Within PW91, ordered Sc0.5In0.5N in #123 (remark: without LO-TO splitting) is found to have a top zone-centre optical mode of 494 cm-1. In the lab, BiB3O6 (C2) shows a highest zone-centre phonon of 1484 cm⁻¹ (single crystal, 300 K, polarized infrared reflectivity). Within DFT (PBEsol), BIBO (BiB3O6) (remark: without LO-TO splitting) is found to have a top zone-centre optical mode of 1457 cm-1. Sn2In2Pd in #107 was studied in DFT (PBEsol) (remark: without LO-TO splitting), where its top zone-centre optical mode equals 131 cm-1. Within SevenNet-0 (machine-learned potential), CrMoO6 in P4mm (remark: without LO-TO splitting) is found to have a top zone-centre optical mode of 1045 cm-1. InGaPSb in Pmm2 (-2.4% biaxial strain in the (001) plane) was studied in DFT (PBEsol) (remark: without LO-TO splitting), where its top zone-centre optical mode equals 318 cm-1. ordered InP0.25As0.5Sb0.25 in #121 was studied in DFT (PBE) (remark: without LO-TO splitting), where its top zone-centre optical mode equals 288 cm-1. Ba3HfZr2O9 in Cmmm was studied in MACE-MPA-0 (machine-learned potential) (remark: without LO-TO splitting), where its top zone-centre optical mode equals 739 cm-1. Within r2SCAN meta-GGA, Al3Co in #221 (-3% uniaxial strain along [111]) (remark: without LO-TO splitting) is found to have a top zone-centre optical mode of 448 cm-1. Within DFT (PBE), CuK2As in #63 (remark: without LO-TO splitting) is found to have a top zone-centre optical mode of 264 cm-1. ordered AlTe0.5Se0.5 in #160 was studied in PBE+D3(BJ) (remark: without LO-TO splitting), where its top zone-centre optical mode equals 446 cm-1. In the lab, Ga2O3 (corundum, R-3c) shows a highest zone-centre phonon of 686.7 cm⁻¹ (film, Raman scattering). Within GFN1-xTB (tight binding), corundum-type Ga2O3 (+2% biaxial strain in the (0001) plane, other dimensions held) (remark: without LO-TO splitting) is found to have a top zone-centre optical mode of 510 cm-1. As measured, unstrained Si3N4 (P63/m) has a highest zone-centre phonon of 1047 cm⁻¹ (Raman). Within DFT (PBEsol), beta-Si3N4 (+2.4% biaxial strain in the (0001) plane) (remark: without LO-TO splitting) is found to have a top zone-centre optical mode of 997 cm-1.